{"compound": "Ru2 Ti1 W1", "space_group": "Cmcm", "method": "DFT-HSE06", "theoretical band gap [eV]": 0.00}
{"compound": "Ac1 Bi1 Na2 Se4", "space_group": "P2/m", "method": "MACE-MPA-0 (machine-learned potential)", "shear modulus (Hill average) [GPa]": 17.73, "Young's modulus (Hill average) [GPa]": 44.78, "Poisson's ratio (Hill average)": 0.263, "longitudinal speed of sound in a polycrystal [km/s]": 3.124, "transverse speed of sound in a polycrystal [km/s]": 1.772, "elastic Debye temperature [K]": 190.2}
{"compound": "TiNiPt3", "space_group": "Cm", "method": "r²SCAN+rVV10", "density of states within about 0.4 eV of the Fermi level [states/eV per atom]": 1.133, "energy of mixing from TiNi4 and TiPt4 in the I4/m structure [meV/atom]": -43.37}
{"compound": "Cd2 H8 Pd1 Pt1", "space_group": "C2/m", "method": "DFT-HSE06", "theoretical band gap [eV]": 0.00}
{"compound": "Hf1 In2 Zn3", "space_group": "P4/mmm", "method": "DFT-HSE06", "lowest optical phonon at the zone centre (negative if imaginary) [cm⁻¹]": 47.71}
{"compound": "Se1 Sn1 Sr2 Te3", "space_group": "Ama2", "method": "DFT (LDA)", "remark": "doubtful: it includes the strain energy of another functional's geometry", "formation energy [eV/atom]": -1.09}
{"compound": "Cs2Rb2BeAs2", "space_group": "R-3m", "method": "DFT-HSE06", "electron effective mass [m_e]": 0.28}
{"compound": "C40 titanium disilicide", "space_group": "P6222", "method": "rVV10", "theoretical band gap [eV]": 0.00, "experiment": "TiSi2 (face-centred orthorhombic, Fddd): band gap 0 eV (a metal, no gap)"}
{"compound": "Fe1 Pd1 Pt1 Ta1", "space_group": "I-4m2", "method": "DFT-r2SCAN", "remark": "without LO-TO splitting", "highest zone-center phonon [cm-1]": 187}
{"compound": "Lu1 Nb1 Se4", "space_group": "C2/c", "method": "rev-vdW-DF2", "formation energy [eV/atom]": -1.06}
{"compound": "Be1 Mg1 Se2", "space_group": "I-42d", "method": "DD-RSH-CAM", "theoretical smallest direct gap [eV]": 4.281}
{"compound": "Au2 Bi2 In1 Sb1", "space_group": "P-4m2", "method": "OFR2", "density of states within about 0.4 eV of the Fermi level [states/eV per atom]": 0.429}
{"compound": "Ag1 In1 P2 S1 Se5", "space_group": "P1", "method": "HSE06+D3", "lowest optical phonon at the zone centre (negative if imaginary) [cm⁻¹]": 13.35}
{"compound": "Cd2Mg2STe3", "space_group": "P3m1", "method": "DFT-HSE06", "formation energy [eV/atom]": -0.88}
{"compound": "dimanganese phosphide", "space_group": "P4/nmm", "method": "DFT-HSE06", "remark": "not the ground state; doubtful", "formation energy [eV/atom]": -0.32}
{"compound": "Ag1 Fe2 I1 O6", "space_group": "R3", "method": "SevenNet-0 (machine-learned potential)", "bulk modulus [GPa]": 73}
{"compound": "Cl1 I1 Sn1", "space_group": "C2/m", "method": "DFT-HSE06", "theoretical band gap [eV]": 2.89}
{"compound": "K1 O2 Rh1", "space_group": "R-3m", "method": "DFT-PBEsol", "remark": "doubtful: two programs disagree under PBEsol", "lattice thermal conductivity along the c axis at 300 K [W/(m K)]": 10.74}
{"compound": "Hg2Zn2SeTe3", "space_group": "P-4m2", "method": "Stillinger-Weber (force field)", "elastic constant C44 [GPa]": 23.80, "Poisson's ratio (Hill average)": 0.341, "longitudinal speed of sound in a polycrystal [km/s]": 3.251, "transverse speed of sound in a polycrystal [km/s]": 1.598, "elastic Debye temperature [K]": 173.2}
{"compound": "H1 Mg2 P1", "space_group": "R-3m", "method": "DFT-r2SCAN", "lowest optical phonon at the zone centre (negative if imaginary) [cm⁻¹]": -341.4}
{"compound": "Zn5SSe2Te2", "space_group": "I4mm", "method": "SCAN", "density of states within about 0.2 eV of the Fermi level [states/eV per atom]": 0.151}
{"compound": "Sr2Sc", "space_group": "R-3m", "method": "DFT-HSE06", "formation energy [eV/atom]": 0.37}
{"compound": "Bi1 Cu1 Pb1", "space_group": "F-43m", "method": "PET-OMat-S (machine-learned potential)", "formation energy [eV/atom]": 0.09}
{"compound": "MgCd3STe3", "space_group": "R3m", "method": "PBEsol+U", "hole mass (harmonic mean over directions) [m_e]": 0.188}
{"compound": "Al3 Cu1 Ni2", "space_group": "Cmmm", "method": "DFT (LDA)", "volume [Å³/atom]": 11.6}
{"compound": "Ba4Hf3PbO12", "space_group": "P4/mmm", "method": "DFT-PBEsol", "remark": "without LO-TO splitting", "highest zone-center phonon [cm-1]": 739}
{"compound": "Fe1 Rb1 Se2", "space_group": "I-4m2", "method": "DFT-r2SCAN", "remark": "not the ground state; doubtful: it relaxed to a cell whose proportions differ from the given one's by over 8%", "elastic constant C12 [GPa]": 18.40, "elastic constant C13 [GPa]": 22.23, "elastic constant C33 [GPa]": 51.49, "elastic constant C44 [GPa]": 18.22, "largest spin moment on one atom [μB]": 3.779, "Poisson's ratio (Hill average)": 0.286, "experiment": "Fe1 Rb1 Se2 (C2/c): ordered moment 2.66 μB (powder, for Fe, neutron diffraction)"}
{"compound": "O6 Pd1 Sr2 Te1", "space_group": "C2/m", "method": "DFT (LDA)", "electron effective mass [m_e]": 2.82}
{"compound": "pyrite-type SiN2", "system": "biaxially strained by +2.4% in the (001) plane", "method": "DFT-PBEsol", "lowest optical phonon at the zone centre (negative if imaginary) [cm⁻¹]": 380.8, "mean electronic relative permittivity": 5.722, "long-wavelength refractive index (mean over directions)": 2.392}
{"compound": "Cu1 Ge1 Zr1", "space_group": "P4/nmm", "method": "DFT-HSE06", "theoretical band gap [eV]": 0.00}
{"compound": "Bi2 Br1 La1 O4", "space_group": "P4/mmm", "method": "PET-MAD-S 1.6 (machine-learned potential)", "mean lattice thermal conductivity at 300 K [W/(m K)]": 4.577, "lattice thermal conductivity across the c axis at 300 K [W/(m K)]": 6.513, "lattice thermal conductivity along the c axis at 300 K [W/(m K)]": 0.703, "mean lattice thermal conductivity at 300 K with a single isotope of each element [W/(m K)]": 4.588}
{"compound": "ordered Rb0.5Li0.5Br", "space_group": "Immm", "method": "vdW-DF2", "bulk modulus [GPa]": 17}